At the DFT-PBEsol level, Mg$_{4}$Hg$_{4}$S$_{7}$Se (P3m1, no. 156) shows a V/N of 24.4 Å³/atom.

According to PBEsol+DMFT, Sc$_{3}$Ag$_{3}$VTe$_{8}$ (R$\bar{3}$m, no. 166) has a maximum PM-phase persistent d-shell moment of 2.195 μB and a max. d-shell μ$_{inst}$ of 2.600 μB.

At the MACE-MPA-0 (machine-learned potential) level, Pd$_{6}$SiSb (P4/mmm, no. 123) shows a lowest zone-center optical phonon frequency (negative if imaginary) of -64.11 1/cm.

According to DFT (LDA), B2 RhTi (Pm$\bar{3}$m, no. 221) (remark: doubtful: the cell is unstable against strain in DFT) has a single-crystal elastic constant C11 of 171.8 GPa, a single-crystal elastic constant C12 of 249.5 GPa and a single-crystal elastic constant C44 of 66.36 GPa.

At the OFR2 level, Cd$_{3}$Mg$_{2}$STe$_{4}$ (Cm, no. 8) (remark: doubtful: it includes the strain energy of another functional's geometry) shows a formation energy from the elements of -0.71 eV atom⁻¹.

According to DFT-PBEsol, LiAgCu$_{4}$Ga$_{2}$S$_{8}$ (Amm2, no. 38) (biaxial ε$_{∥}$ = +2%, (010) plane) has a V/N of 18.8 Å³/atom.

At the BEEF-vdW level, RaPtCl$_{6}$ (R$\bar{3}$m, no. 166) (remark: doubtful) shows a hole effective mass m$_{h}$* harmonically averaged over directions of 3.503 m_0.

According to DFT-PBEsol, Mg$_{4}$Be$_{3}$S$_{6}$Se (R3m, no. 160) has a formation energy from the elements of -1.15 eV atom⁻¹.

According to MACE-MPA-0 (machine-learned potential), LiSnNO (Pmmn, no. 59) has a formation energy from the elements of -1.01 eV atom⁻¹.

According to WC, NaBaHgBi (F$\bar{4}$3m, no. 216) (remark: doubtful) has a m$_{e}$* of 0.44 m_0.

According to DFT (LDA), Ru$_{3}$Ge (P6$_{3}$/mmc, no. 194) has an average DOS within approximately ±0.2 eV of the Fermi level of 1.501 states/eV per atom.

According to DFT-PBEsol, ZnAuSb (P63mc) (+1.5% biaxial strain in the (0001) plane) has a V/N of 21.7 Å³/atom.

At the PET-OMat-S (machine-learned potential) level, CaCuAl$_{4}$Ge$_{2}$ (R$\bar{3}$m, no. 166) shows a formation energy from the elements of -0.31 eV atom⁻¹.

At the DFT-HSE06 level, stannite Cu$_{2}$ZnSiTe$_{4}$ (I$\bar{4}$2m, no. 121) (under uniaxial strain of -3% in the [110] direction) shows a cell length a of 5.905 Å, a lattice parameter c of 12.19 Å, a ρ of 5.713 g/cm³, a mean nearest-neighbour distance of 2.558 Å, a shortest Si nearest-neighbour distance of 2.530 Å and a d$_{max}$ from Si to its first coordination shell of 2.541 Å. When unstrained Cu2ZnSiTe4 (stannite, I-42m) is measured, the density is 5.77 g/cm³ (300 K, X-ray). When unstrained Cu2ZnSiTe4 (tetragonal, I-42m) is measured, a = 5.98, c = 11.78 Å.

According to DFT-r2SCAN, B35 iron germanide has a cell length a of 4.986 Å, a lattice parameter c of 4.111 Å, a ρ of 7.231 g/cm³ and a mean nearest-neighbour distance of 2.498 Å. Measurements on FeGe (P6/mmm) find a = 5.002, c = 4.055 Å.

At the HSE03 level, Ni2CoAl3 (P3m1) shows a V/N of 13.0 Å³/atom.